First-principles data

In experiments on BeAlSiO4(OH) (P21/c), the static permittivity is 6.64 (a mean over directions, by parallel-plate capacitance, on a single crystal). r²SCAN+D3 gives euclase (BeAlSiO4(OH)) a static relative permittivity of 6.